DFT results

Task: estimate the r2SCAN+SOC result for La$_{i}$[0] in La$_{3}$W$_{2}$N$_{6}$ (I4/mmm, #139) (33 atoms per supercell, pure elements as reference) (remark: doubtful: it includes the strain energy of another functional's geometry).
Answer: E$_{form}$ 4.24 eV

Q: What does evGW0@PBEsol give for wurtzite-derived magnesium germanium nitride?
A: The computed maximum gap around the Fermi energy is 4.399 eV and the computed E$_{gap}$ (HOMO-LUMO) is 4.399 eV.
In experiments on MgGeN2 (Pna21), the band gap is 4.28 eV (film, optical transmittance).

Task: estimate the r2SCAN result for the ZrNbRuC (11-20) surface (P-6m2, #187) (6.2 Å thin film).
Answer: mean nearest-neighbour distance 2.242 Å, z$_{max}$ − z$_{min}$ of the slab's atomic positions 4.837 Å and shortest nearest-neighbor distance 2.048 Å

Task: estimate the PBEsol result for V$_{Mg}$[0] in Mg$_{2}$SeTe (R-3m, #166) (52 atoms per supercell).
Answer: computed maximum gap around the Fermi energy 0.589 eV and computed E$_{gap}$ (HOMO-LUMO) 0.000 eV

Task: estimate the PBE0 result for V$_{Co}$[0] in BaCoTaO$_{5}$ (C2/c, #15) (32 atoms per supercell).
Answer: computed maximum gap around the Fermi energy 2.999 eV, computed E$_{gap}$ (HOMO-LUMO) 2.999 eV, net magnetic moment of the simulation cell (spin only) 15 μ_B and largest single-site spin moment (m$_{max}$) 3.213 μ_B

Task: estimate the LDA result for Te$_{6}$As$_{7}$P (Pm, #6).
Answer: computed energy gap 0.00 eV

Task: estimate the PBEsol result for the Sc$_{4}$IrCoNi$_{2}$ (11-20) surface (R-3m, #166) (8.9 Å thin film).
Answer: surface energy γ 1.64 J m-2

Q: What does r2SCAN+SOC give for the MgAgBi (110) surface (F-43m, #216) (11.7 Å thin film)?
A: The work function is 4.00 eV.

Q: What does PBEsol give for Mg$_{3}$Y$_{3}$Ir$_{2}$Au (P-62m, #189)?
A: The D(E) averaged from about 0.2 eV below to about 0.2 eV above E$_{F}$ is 0.646 states/eV per atom, the Voigt–Reuss–Hill shear modulus is 32.35 GPa, the Young's modulus E in the Hill approximation is 86.97 GPa, the second-order elastic constant C$_{11}$ is 131.7 GPa, the second-order elastic constant C$_{12}$ is 68.59 GPa and the second-order elastic constant C$_{13}$ is 78.58 GPa.

Task: estimate the PBEsol result for the Cs$_{2}$GeI$_{4}$ (100) surface (I4/mmm, #139) (5.8 Å thin film).
Answer: surface energy γ 0.11 J m-2

Q: What does PBEsol give for Si$_{Fe}$[0] in CaFe$_{2}$SiP (I4mm, #107) (25 atoms per supercell, pure elements as reference)?
A: The E$_{form}$ is 1.53 eV.

Task: estimate the HSE06 result for C$_{N}$[0] in TiNb$_{3}$C$_{2}$N$_{2}$ (I4/mmm, #139) (32 atoms per supercell, pure elements as reference) (remark: doubtful: it includes the strain energy of another functional's geometry).
Answer: E$_{form}$ 0.76 eV

Q: What does r2SCAN give for Cd substituting for Zn (next to 4 Mg and 8 Pt) in MgPt4Zn3 (I4/mmm) (1 in 15)?
A: The ΔE$_{sub}$ is 0.59 eV.

Task: estimate the r2SCAN+D3(BJ) result for Al$_{4}$Se$_{3}$S$_{3}$ (Cm, #8).
Answer: mass per unit volume 3.462 g/cm³, mean nearest-neighbour distance 2.320 Å, a 19.15 Å, b 3.680 Å, cell parameter along the c axis 6.004 Å and conventional unit-cell parameter β 91.25 °

Q: What does r2SCAN give for Mg$_{Ti}$ in tetragonal perovskite BTO (doped with 12.5% magnesium)?
A: The net magnetic moment of the simulation cell (spin only) is 2 μ_B and the largest single-site spin moment (m$_{max}$) is 0.212 μ_B.

Q: What does r2SCAN give for Ag$_{Ir}$[0] in IrAg$_{2}$Zn$_{5}$ (C2/m, #12) (32 atoms per supercell)?
A: The D(E) averaged from about 0.4 eV below to about 0.4 eV above E$_{F}$ is 0.275 states/eV per atom.

Q: What does r2SCAN give for the IrCo (11-20) surface (P-6m2, #187) (5.3 Å thin film)?
A: The work function is 5.03 eV.

Task: estimate the r2SCAN result for Hg$_{In}$ in In$_{4}$AlAs$_{5}$ (I-4, #82) (1 of 16 replaced).
Answer: a 9.506 Å, cell parameter along the c axis 6.013 Å, mean dopant-site bond length (CN = 4) 2.638 Å and relative variation of the volume per atom -0.085 %

Q: What does r2SCAN give for Pb$_{As}$ in MgPd$_{7}$Sb$_{2}$As$_{2}$ (C2/m, #12) (1 of 8 replaced) (remark: doubtful)?
A: The ΔE$_{sub}$ is 0.74 eV.

Task: estimate the MS0 result for W substituting for V (9-fold site) in MgV4O10 (Amm2) (1 in 12) (remark: doubtful: the average over energy may be far from the value at the Fermi level itself, and can even change the other way).
Answer: D(E) averaged from about 0.4 eV below to about 0.4 eV above E$_{F}$ 0.086 states/eV per atom and degree of spin polarisation around E$_{F}$ 58.11 %

Q: What does HSE06 give for the (110) surface of Ba3ZnN2O (P4/mmm) (8.6 Å film)?
A: The ionisation energy is 2.80 eV.

Task: estimate the r2SCAN result for Ag substituting for Cu (6-fold site) in Cu4GaP10 (R3m) (1 in 8).
Answer: ΔE$_{sub}$ 0.17 eV

Q: What does PBEsol give for MgCd$_{3}$Ir$_{4}$Rh$_{4}$Al$_{4}$ (P-43m, #215)?
A: The computed energy gap is 0.00 eV.

Task: estimate the PBEsol result for a neutral Ti-on-V antisite in TiVAl2 (I4/mmm) (36-atom cell).
Answer: D(E) averaged from about 0.4 eV below to about 0.4 eV above E$_{F}$ 0.734 states/eV per atom